{"compound": "double perovskite lanthanum magnesium titanate", "method": "r²SCANh", "atomic volume [Å³/atom]": 12, "experimental value": "volume = 12.10 Å³/atom (diffraction)"}
{"compound": "antifluorite K2Se", "space_group": "Fm-3m", "method": "r²SCAN+rVV10", "volumetric mass density [g/cm^3]": 2.35, "crystal binding energy relative to isolated atoms [eV per atom]": 2.81, "experimental value": "density = 2.29 g/cm³ (cubic, 298 K), cohesive energy = 175 kcal/mol, or 2.53 eV per atom (298 K)"}
{"compound": "AlMoCl6", "space_group": "P-31m, #162", "method": "r²SCAN+rVV10", "max. atomic moment [Bohr magnetons]": 1.92, "spontaneous magnetization [T]": 0.00, "energy change from FM to the most stable non-FM ordering [meV per magnetic atom]": -163}
{"compound": "terbium chromate(V) (TbCrO4)", "space_group": "I41/a, #88", "method": "r²SCAN+U", "remark": "4f moments left out; the magnetic order is undecided", "max. atomic moment [Bohr magnetons]": 0.80, "spontaneous magnetization [T]": 0.00, "energy change from FM to the most stable non-FM ordering [meV per magnetic atom]": 0.0, "experimental value": "ordered moment = 8.97 μB (for Tb, 2 K, neutron powder diffraction)"}
{"compound": "KNi2F8", "space_group": "P-1, #2", "method": "PET-OMat, harmonic (on a structure that the potential relaxed and DFT didn't)", "lowest zone-center optical phonon frequency (MLIP, imaginary shown as negative) [cm⁻¹]": 50, "MLIP highest zone-center phonon frequency without the non-analytical correction [cm⁻¹]": 625, "phonon ω_min over cell-doubling q (ML potential, < 0 if imaginary) [cm⁻¹]": 4, "frequency of the most unstable phonon mode with a machine-learned interatomic potential (negative, or 0 if all modes are stable) [cm⁻¹]": 0, "upper limit of the phonon spectrum predicted by an ML potential [cm⁻¹]": 636, "average phonon frequency from a machine-learning interatomic potential [cm⁻¹]": 277}
{"compound": "KUVO6", "space_group": "Cmme", "method": "r²SCANh", "total magnetic moment per atom [μ_B/atom]": 0.0}
{"compound": "CrOBr", "space_group": "Pmmn", "method": "r²SCAN+U+rVV10", "E_f [eV per atom]": -1.7}
{"compound": "Mg12Mn2GeO16", "space_group": "I4/mmm", "method": "r²SCAN+U", "total magnetic moment per atom [μ_B/atom]": 0.0}
{"compound": "Li3U4O12", "space_group": "P312, #149", "method": "r2SCAN", "remark": "the magnetic order is undecided", "max. atomic moment [Bohr magnetons]": 0.92, "spontaneous magnetization [T]": 0.05, "energy change from FM to the most stable non-FM ordering [meV per magnetic atom]": -5}
{"compound": "CdAl2GeAs4", "space_group": "I-42m", "method": "r²SCAN+rVV10", "total magnetic moment per atom [μ_B/atom]": 0.0}
{"compound": "Li3GdSb2", "space_group": "P-3m1, #164", "method": "PBE", "total magnetic moment per atom [μ_B/atom]": 0.0}
{"compound": "Cs2CoMn2S4", "space_group": "C222, #21", "method": "r2SCAN", "remark": "the magnetic order is undecided", "max. atomic moment [Bohr magnetons]": 4.01, "spontaneous magnetization [T]": 0.00}
{"compound": "KCoO2", "space_group": "P41212, #92", "method": "r²SCAN+U", "total magnetic moment per atom [μ_B/atom]": 0.0}
{"compound": "CaCuGe", "space_group": "P63/mmc, #194", "method": "r2SCAN", "E_f [eV per atom]": -0.5}
{"compound": "RbCuHgF6", "space_group": "Cccm, #66", "method": "r2SCAN", "atomic volume [Å³/atom]": 16}
{"compound": "Zr5InPb3", "space_group": "P63/mcm, #193", "method": "r2SCAN", "E_f [eV per atom]": -0.4}
{"compound": "AuSn2P2", "space_group": "R-3m, #166", "method": "r2SCAN", "atomic volume [Å³/atom]": 23}
{"compound": "BaCaCl4", "space_group": "Pmc21", "method": "r²SCAN+rVV10", "E_f [eV per atom]": -2.9}
{"compound": "BaGeH3", "space_group": "C2, #5", "method": "HSE06", "total magnetic moment per atom [μ_B/atom]": 0.0}
{"compound": "TiPN3", "space_group": "C2/c, #15", "method": "r2SCAN", "bulk modulus K [GPa]": 233}
{"compound": "BiMnTaO6", "space_group": "P-31c, #163", "method": "a Pourbaix diagram (r²SCAN+U, with tabulated energies of ions and oxides)", "maximum percentage of non-O, non-H atoms lost to dissolution or gas evolution at pH 0 from 1.23 to 1.8 V [%]": 33, "PBR based on oxygen-containing solid products at the largest decomposition driving force (pH 0, 1.23 to 1.8 V)": 0.7, "maximum aqueous decomposition free energy ΔG_pbx between 1.23 and 1.8 V at pH 0 [eV per atom]": 0.11}
{"compound": "cubic KSF", "method": "r2SCAN", "r2SCAN high-frequency relative permittivity": 1.86}
{"compound": "NiO(OH)", "space_group": "Cm", "method": "HSE06", "Eg (HSE06) [eV]": 1.72, "experimental value": "NiO(OH) (phase not stated): optical gap = 1.75 eV (approximate, n-type, charged electrode material, optical absorption)"}
{"compound": "Rb2CrF6", "space_group": "P63mc, #186", "method": "r²SCAN+rVV10", "bulk modulus K [GPa]": 30}